Computed values

* beta-trisilicon tetranitride, -1.6% uniaxial strain along [0001]: GFN1-xTB (tight binding) hole effective mass m_h* harmonically averaged over directions 1.743 m0, energy difference ΔE with respect to the unstrained lattice 3.015 meV atom⁻¹, uniaxial stress (+ tensile, − compressive) -5.351 GPa
* TaMn4Al3 (P4/mmm): hybrid DFT (HSE06) (remark: doubtful: the cell is unstable against strain in DFT) bulk modulus B_0 91 GPa
* tetragonal ScPt₅Sb (No. 123): DFT (LDA) density of states within about 0.2 eV of the Fermi energy 0.175 states/eV per atom
* trigonal Fe₂Co (No. 164): DFT-PBEsol atomic volume 11.0 Å^3/atom
* SnMo3S6Te2 (P3m1): rev-vdW-DF2 ΔE_f -0.55 eV per atom
* orthorhombic TaTiIr₁₀ (No. 47): hybrid DFT (HSE06) (remark: doubtful: it includes the strain energy of another functional's geometry) ΔE_f -0.54 eV per atom
* triclinic C₇H₁₀NO₅P (No. 2), at 2 GPa: r²SCAN+D3(BJ) (remark: doubtful: two programs disagree under rVV10) b-axis length 9.306 Å [expt.: C7H10NO5P (P-1): a = 4.876, b = 9.46, c = 10.08 Å (single crystal, 100 K, single-crystal X-ray diffraction, on the paper's own axes)]
* Sc2C2N4O (C2/c): DFT (r2SCAN) m_e* 1.96 m0